Calculated properties

[HSE06@PBE] R-Nb₂O₅, under biaxial strain of -1% in the (001) plane (remark: doubtful: the result may owe much to the strain of another method's geometry): calculated smallest valence-to-conduction band gap at the same k-point = 5.094 eV; vs measured: unstrained Nb2O5 (orthorhombic, Pbam): band gap 3.5 eV
[DFT (PBEsol)] KAsCO (R3m): calculated smallest valence-to-conduction band gap at the same k-point = 3.132 eV
[DFT (PBE)] cubic double perovskite Sr₂ZnWO₆, under an applied pressure of 4 GPa: calculated smallest valence-to-conduction band gap at the same k-point = 3.148 eV
[WC] quartz (SiO₂) (P3₂21): calculated smallest valence-to-conduction band gap at the same k-point = 6.006 eV; vs measured: SiO2 (P42/mnm): optical gap 8.75 eV (single crystal, 290 K, optical absorption threshold)